GeSb2Se2Te2 (R3m)
functional: vdW-DF-cx
formation energy per atom: -0.19 eV atom⁻¹

NiCoFe(11-20) surface (P3m1, trigonal), 3.7 Å thin film
functional: LDA
theoretical band gap: 0.00 eV

Sc5InN6 (C2/m)
functional: r2SCAN
volume: 11.7 Å3/atom

Zr2AuSe4 (Fd-3m)
functional: MACE-MPA-0 (machine-learned potential)
isotropic shear modulus μ (Hill approximation): 13.53 GPa
Young's modulus (Voigt–Reuss–Hill average): 38.22 GPa
elastic stiffness c11: 84.58 GPa
elastic stiffness c12: 66.42 GPa
elastic stiffness c44: 17.68 GPa
highest Γ-point phonon frequency of the simulation cell: 226.6 cm^-1

geversite (platinum diantimonide), Au_Pt, substituted fraction x = 1/8
functional: LAK
density of states N(E) averaged over approximately EF ± 0.4 eV: 0.205 states/eV per atom

elemental rhodium
functional: PBEsol+D3(BJ)-ATM
Poisson's ratio (Voigt–Reuss–Hill average): 0.253
polycrystalline P-wave velocity: 6.619 km/s
transverse sound velocity vt of the polycrystalline aggregate: 3.806 km/s
Debye temperature ΘD from the average sound velocity: 531.7 K
observed: Poisson's ratio 0.26 (fcc, 298 K, annealed), longitudinal speed of sound 6 km/s (polycrystal), transverse speed of sound 3.64 km/s, Debye temperature 480 K (low-temperature value)

modderite (cobalt monoarsenide), (010) surface plane, 5.1 Å thin film
functional: PW91
density of states N(E) averaged over approximately EF ± 0.4 eV: 0.931 states/eV per atom

CdPtY(110) surface (I4mm, tetragonal), 12.9 Å thin film
functional: PBEsol
density of states N(E) averaged over approximately EF ± 0.2 eV: 0.483 states/eV per atom